Computed values

Measurements on unstrained BiVO4 (I41/amd) find a volume of 14.63 Å³/atom (diffraction). MACE-MPA-0 (machine-learned potential) gives tetragonal zircon BiVO4 (space group I41/amd) (+2.4% biaxial strain in the (001) plane) a volume per atom of 15 Å3/atom.

Measurements on AgNO2 (Imm2) find a volume of 14.10 Å³/atom (diffraction). DFT (PBEsol) gives silver nitrite (space group Imm2) a volume per atom of 13 Å3/atom.

DFT-LDA predicts that Ni2 O3 Pb1 (space group Cmmm) (remark: doubtful) has a volume per atom of 13 Å3/atom.

optB86b-vdW gives strontium iron niobate (space group P4/mmm) (+4.5% biaxial strain in the (110) plane) a net magnetic moment μ of 0.4 Bohr magnetons per atom.

MACE-MPA-0 (machine-learned potential) predicts that As4 Cd3 Nb2 (space group P-43m) has a volume per atom of 25 Å3/atom.

HSE06@PBE gives tetragonal CsAuCl3 perovskite (space group I4/mmm) (+1.6% uniaxial strain along [001]) a computed lowest direct bandgap of 1.164 eV.

Experimentally, Al (Fm-3m) has a volume of 16.60 Å³/atom (diffraction). rev-vdW-DF2 gives aluminum a volume per atom of 17 Å3/atom.

DFT (PBE) predicts that Nb2 O8 Ti1 W1 (space group Pm) (+1.6% biaxial strain in the (001) plane, other dimensions held) has an electronic DOS in a window of about ±0.4 eV centered on the Fermi energy of 0.528 states/eV per atom and an average in-plane stress (tensile positive) of 7.454 GPa.

DFT-LDA predicts that ordered IrCl1.5Br1.5 (space group Pm) has a harmonic average of the effective mass of holes over crystal directions of 2.594 mₑ.

In experiments on Cd1 Hg2 (I4/mmm), a = 3.965, c = 8.607 Å (C11b). DFT (PBEsol) gives Cd1 Hg2 (space group I4/mmm) a unit-cell parameter a of 3.932 Å and a density of 12.66 g/cm^3.

MACE-MPA-0 (machine-learned potential) gives Fe2 Ni9 Pt1 (space group P4/mmm) (remark: without LO-TO splitting) a highest optical phonon frequency at Γ of 257 cm⁻¹.

DFT (PBEsol) gives Hf1 O6 Sn1 Sr2 (space group P4/mmm) (at 6 GPa) a computed lowest direct bandgap of 4.081 eV.